At the PBE level, monoclinic Mo-Ru-Al compound Mo3Ru3Al5 (Cm, #8) (remark: doubtful: it includes the strain energy of another functional's geometry) shows a formation energy of -0.19 eV/atom.
At the HSE06@PBE level, tetragonal rubidium lithium indium chloride (Rb2LiInCl6) (P4/mmm, #123) shows a calculated smallest direct gap of 2.715 eV.
According to LDA, ReSSe (P63mc) (on the lattice of WSSe) has a density of states within about 0.2 eV of the Fermi level of 0.835 states/eV per atom.
At the PBE+U level, monoclinic lead titanium tin oxide (Pb3Ti2SnO9) (Pm, #6) (-1% biaxial strain in the (001) plane) (remark: doubtful) shows a hole mass (harmonic mean over directions) of 0.568 m_e.
At the PBE level, tetragonal gallium aluminum nitride (Ga4AlN5) (I-4m2, #119) (-1.5% biaxial strain in the (100) plane) shows a hole mass (harmonic mean over directions) of 0.434 m_e, an energy relative to the unstrained cell of 6.571 meV/atom and a mean in-plane stress, positive in tension of -6.033 GPa.
At the PBEsol level, B2 AlSc shows a density of states within about 0.2 eV of the Fermi level of 0.396 states/eV per atom, a mean Fermi velocity of 4.563 10⁵ m/s, a shear modulus (Hill average) of 44.40 GPa, a Young's modulus (Hill average) of 112.7 GPa, an elastic constant C11 of 98.20 GPa and an elastic constant C12 of 72.86 GPa.
At the LDA level, a nanosheet of NbTaS2Se2 shows a work function of 5.20 eV.
According to PBEsol, orthorhombic barium strontium zirconium oxide (BaSrZr2O6) (Amm2, #38) has a formation energy of -3.35 eV/atom.
According to RPBE, orthorhombic NaGe2N3 (Cmc21, #36) (-2.25% uniaxial strain along [010]) has a mean electronic relative permittivity of 5.019 and a long-wavelength refractive index (mean over directions) of 2.240.
According to PBE, orthorhombic hafnium tungsten vanadium oxide (HfWV2O8) (Cmmm, #65) (spins alternating (110) planes) has a density of 7.288 g/cm³ and a mean distance to the nearest neighbour of 1.972 Å.
According to revPBE+D3, tetragonal indium gallium aluminum nitride (InGa3Al2N6) (P-4m2, #115) (remark: doubtful) has a hole mass (harmonic mean over directions) of 0.510 m_e.
According to MACE-MPA-0 (machine-learned potential), rhombohedral magnesium zinc oxide (MgZnO2) (R-3m, #166) (-0.5% biaxial strain in the (0001) plane) has a volume of 9.8 Å³/atom.
According to PBE+D3(BJ), monoclinic Mo3WS2Se6 (Cm, #8) (-4.5% biaxial strain in the (100) plane, other dimensions held) has a calculated smallest direct gap of 0.946 eV.
At the PBEsol level, hexagonal yttrium nickel silicide (Y2NiSi3) (P-6m2, #187) shows a volume of 18.0 Å³/atom.
At the SevenNet-0 (machine-learned potential) level, cubic V-Mn-Sn compound VMn2Sn (Fm-3m, #225) shows a shear modulus (Hill average) of 60.87 GPa, a Young's modulus (Hill average) of 164.4 GPa, an elastic constant C11 of 242.5 GPa, an elastic constant C12 of 153.1 GPa, an elastic constant C44 of 74.88 GPa and a Poisson's ratio (Hill average) of 0.350.
According to PBEsol, GaAs (F-43m) (on the lattice of GaP) has a static dielectric constant of 13.3. In experiments on unstrained GaAs (zincblende, F-43m), the static permittivity is 12.5 (300 K).
At the PET-OMat-S (machine-learned potential) level, monoclinic Ni-Ag-Sn compound Ni3Ag3Sn2 (Pm, #6) shows a lowest optical phonon at the zone centre (negative if imaginary) of 44.92 cm⁻¹.
According to vdW-DF-cx, monoclinic titanium(IV) chloride (P2/c, #13) (remark: doubtful) has a hole mass (harmonic mean over directions) of 2.080 m_e.
At the PBEsol level, a nanosheet of Li4OI2 (+0.75% biaxial strain in its plane) shows a calculated smallest direct gap of 4.550 eV.
According to MACE-MPA-0+D3(BJ) (machine-learned potential), La2YScO6 (P3m1) (remark: without LO-TO splitting) has a highest zone-center phonon frequency of 587 cm-1.
According to MACE-MPA-0 (machine-learned potential), cubic cesium potassium indium iodide (Cs2KInI6) (Fm-3m, #225) (-2.4% biaxial strain in the (001) plane) has a volume of 48.8 Å³/atom.
At the PET-MAD-S 1.6 (machine-learned potential) level, monoclinic sodium lithium fluoride (Na5LiF6) (C2/m, #12) (-1.5% uniaxial strain along [100], other dimensions held) shows an energy relative to the unstrained cell of 0.826 meV/atom and a uniaxial stress, positive in tension of -1.556 GPa.
At the PET-MAD-S 1.6+D3(BJ) (machine-learned potential) level, D019 Ti3Ga (P63/mmc) (+0.75% uniaxial strain along [11-20]) shows an energy relative to the unstrained cell of 0.298 meV/atom and a uniaxial stress, positive in tension of 0.861 GPa.
At the EAM (force field) level, orthorhombic Fe-Ni compound Fe5Ni3 (C222, #21) (+1% biaxial strain in the (001) plane) (remark: doubtful: it relaxed to a cell whose proportions differ from the given one's by over 8%) shows an energy relative to the unstrained cell of 3.753 meV/atom and a mean in-plane stress, positive in tension of 5.303 GPa.
At the rVV10 level, orthorhombic lead bismuth niobium oxide (Pb2BiNbO6) (Pmm2, #25) shows a mean electron effective mass of 0.52 m_e.
At the PBE level, AgCd2AlS4 (Pmn21) shows a calculated band gap of 1.49 eV.
According to GFN1-xTB (tight binding), NiSi2 (Fm-3m) (remark: without LO-TO splitting) has a highest zone-center phonon frequency of 188 cm-1.
According to PBE, CdZnSSe (P3m1) (+2.4% biaxial strain in the (0001) plane) has a calculated smallest direct gap of 1.061 eV. When Cd0.5Zn0.5S0.5Se0.5 (wurtzite, P63mc) is measured, the band gap is 2.45 eV (film, 300 K, optical transmission).
According to PBE, rhombohedral zirconium titanium niobium nitride (Zr2Ti4NbN7) (R-3m, #166) (at 6 GPa) has a volume of 10.3 Å³/atom.
At the PET-OMat-S (machine-learned potential) level, lithium fluoride (at 5 GPa) shows a volume of 7.8 Å³/atom. In experiments on LiF (Fm-3m) at ambient pressure, the volume is 8.17 Å³/atom (diffraction).
According to HSE06+D3(BJ), rhombohedral scandium yttrium oxide (ScYO3) (R-3c, #167) has a calculated band gap of 4.95 eV. Measurements on ScYO3 (amorphous) find a band gap of 6.0 eV (film).
At the HSE06@PBE level, cubic potassium tantalum niobium oxide (K2TaNbO6) (Fm-3m, #225) shows a calculated band gap of 3.66 eV. In the lab, KTa0.5Nb0.5O3 (alloy) shows a band gap of 3.6 eV.